Formula & Symmetry & System & measured & Functional & Remark & Result \\
\hline
A15 Ti3Ir & - & (111) plane strained biaxially by -1% & - & DFT (PBE) & - & density of states within about 0.2 eV of the Fermi level 1.314 states/eV per atom; energy relative to the unstrained cell -0.779 meV/atom; mean in-plane stress, positive in tension -0.404 GPa \\
AsSb3Se3Te3 & Cm & - & - & DFT-LDA & doubtful: the gap is so narrow that the bands may be crossed or inverted & calculated band gap 0.06 eV \\
Hf2Zr3O10 & C2/m & - & - & DFT (r2SCAN) & - & mean electron mass 0.94 m_e \\
HfGe2TiO8 & Pmm2 & - & - & PBE+D3(BJ) & - & volume 11.2 Å³/atom \\
K4ZnP2 & R-3m & (0001) plane strained biaxially by -0.5% & - & DFT (PBE) & - & energy relative to the unstrained cell 0.201 meV/atom; mean in-plane stress, positive in tension -0.249 GPa \\
InAuSb2 & R3m & - & - & DFT (PBE) & - & density 6.979 g/cm³; mean distance to the nearest neighbour 2.747 Å; lattice constant a 4.540 Å; lattice constant c 22.20 Å; mean distance from the Au site to its 4 nearest neighbours 2.718 Å \\
ZrBr4 & P2/c & (001) plane strained biaxially by -1.5% & - & DFT-LDA & - & mean electron mass 2.03 m_e \\
PbTe & Fm-3m & at 4 gigapascals & PbTe (Fm-3m) at ambient pressure: volume = 33.90 Å³/atom (diffraction) & DFT (r2SCAN) & - & volume 32.0 Å³/atom \\
Cu2PbO2 & C2/c & - & band gap = 1.7 eV (powder, optical measurement) & DFT (r2SCAN) & - & calculated band gap 0.71 eV \\
NbSiC2 & P3m1 & ordered P3m1 structure with 38% unlike-atom pairs & - & DFT (r2SCAN) & doubtful: it includes the strain energy of another functional's geometry & energy relative to the P63mc order -36.25 meV/atom \\
SnSi3O8 & R3m & at 1.5 gigapascals & - & DFT-LDA & - & calculated smallest direct gap 3.632 eV \\
ScYAl2O6 & P4/mmm & at 20 GPa & - & DFT (r2SCAN) & - & calculated band gap 2.34 eV \\